{"formula": "intermetallic Ta5Pd", "sg": "C2/m", "xc": "EAM (force field)", "average volume per atom [Å3/atom]": 17.9}
{"formula": "intermetallic Ti3Al", "sg": "P6_3/mmc", "case": "-2.4% (10-10) biaxial strain", "xc": "SevenNet-0 (machine-learned potential)", "average volume per atom [Å3/atom]": 16.4, "expt.": "unstrained Ti3Al (P63/mmc): volume 16.72 Å³/atom (300 K, diffraction)"}
{"formula": "HfSnTe4 (hafnium tin telluride)", "sg": "C2/m", "xc": "r2SCAN+D3(BJ)", "average volume per atom [Å3/atom]": 32.5}
{"formula": "Ga3AlP2As2", "sg": "Fmm2", "case": "+1% (100) biaxial strain", "xc": "GFN1-xTB (tight binding)", "average volume per atom [Å3/atom]": 23.0}
{"formula": "K3NbO2SeS", "sg": "Cm", "xc": "DFT (r2SCAN)", "average volume per atom [Å3/atom]": 28.2}
{"formula": "wurtzite-stannite Ag2HgSnSe4", "xc": "SOGGA", "average volume per atom [Å3/atom]": 27.0, "expt.": "volume 27.13 Å³/atom (diffraction)"}
{"formula": "intermetallic LuIrAl", "sg": "P-62m", "xc": "DFT (r2SCAN)", "average volume per atom [Å3/atom]": 18.2}
{"formula": "Al2Zr2TeSe", "sg": "P4mm", "case": "+1% (110) biaxial strain", "xc": "PET-OMat-S (machine-learned potential)", "average volume per atom [Å3/atom]": 22.3}
{"formula": "Mg2LaSbO6", "sg": "R3", "xc": "DFT (PBEsol)", "average volume per atom [Å3/atom]": 12.1}
{"formula": "NbAgGe2 (niobium silver germanide)", "sg": "P4/nmm", "xc": "hybrid DFT (HSE06)", "average volume per atom [Å3/atom]": 16.6}
{"formula": "intermetallic NbWMn4", "sg": "P-3m1", "case": "+2% (0001) biaxial strain", "xc": "r2SCAN+SOC", "average volume per atom [Å3/atom]": 12.8}
{"formula": "Bi3RuFe2O9 (bismuth ruthenium iron oxide)", "sg": "C2/m", "xc": "PET-OMat-S (machine-learned potential)", "average volume per atom [Å3/atom]": 12.9}
{"formula": "intermetallic TaPt2Cu", "sg": "P4/mmm", "xc": "PET-OMat-S (machine-learned potential)", "average volume per atom [Å3/atom]": 15.2}
{"formula": "Ga4P3F3", "sg": "Cm", "xc": "DFT (r2SCAN)", "average volume per atom [Å3/atom]": 17.0}
{"formula": "ordered ScSn0.75Ge0.25", "sg": "Pmm2", "case": "uniaxially strained by -2% along [001]", "xc": "DFT (r2SCAN)", "average volume per atom [Å3/atom]": 22.4}
{"formula": "Pb3Mg2S5", "sg": "R3m", "xc": "rev-vdW-DF2", "average volume per atom [Å3/atom]": 25.8}
{"formula": "Sr3TiSiO7", "sg": "I4mm", "xc": "HSEsol", "average volume per atom [Å3/atom]": 11.7}
{"formula": "Y2SSe2", "sg": "R3m", "xc": "SevenNet-l3i5+D3(BJ) (machine-learned potential)", "average volume per atom [Å3/atom]": 26.6}
{"formula": "Ni3In", "sg": "Pm-3m", "xc": "DFT (PBEsol)", "average volume per atom [Å3/atom]": 12.5}
{"formula": "Ag2Te2O7", "sg": "Imma", "case": "+0.75% biaxial strain in the (001) plane", "xc": "DFT (r2SCAN)", "average volume per atom [Å3/atom]": 12.9}
{"formula": "intermetallic HgZr2Mo", "sg": "P4/mmm", "xc": "PET-OMat-S (machine-learned potential)", "average volume per atom [Å3/atom]": 20.4}
{"formula": "calcite-type FeBO3", "sg": "R-3c", "case": "+1% uniaxial strain along [0001]", "xc": "DFT (r2SCAN)", "average volume per atom [Å3/atom]": 9.0, "expt.": "unstrained FeBO3 (R-3c): volume 8.95 Å³/atom (diffraction)"}
{"formula": "Rb2TlCl5 (rubidium thallium chloride)", "sg": "I4mm", "xc": "DFT (PBEsol)", "average volume per atom [Å3/atom]": 33.1}
{"formula": "ordered Cd0.8Zn0.2S", "sg": "R3m", "case": "+1.6% (0001) biaxial strain", "xc": "PET-MAD-S 1.6 (machine-learned potential)", "average volume per atom [Å3/atom]": 24.6}